Calculated properties

| Crystal | Symmetry | Method | Remark | Result | observed |
|---|---|---|---|---|---|
| full-Heusler LiPd₂Si | - | DFT-PBEsol | - | ω_log 13.6 meV; λ_L (clean limit) 32 nm; ξ_0 (clean limit) 916 nm; relative width of the superconducting gap distribution on the Fermi surface 79 %; twice the first moment of the Eliashberg function α²F(ω) 189 meV² | - |
| MgMnGe | P4/nmm, #129 | DFT-r2SCAN | - | maximum local magnetic moment 3.58 μB; saturation magnetization 0.00 T; absolute DOS spin polarization at E_F 0.0 %; magnetic energy difference ΔE = E_other − E_FM (lowest-energy other order) -150 meV per magnetic atom | ordered moment 2.9 μB (powder, for Mn, 2 K, neutron diffraction) |
| Pb₂Sc₂O₅ | Pbam, #55 | DFT-r2SCAN | without LO-TO splitting | highest phonon wavenumber at q = 0 (without LO–TO splitting) 698 cm-1 | - |
| potassium tribromide | Pnnm, #58 | DFT-HSE06 | - | calculated smallest direct band-gap energy E_g,dir 3.35 eV | - |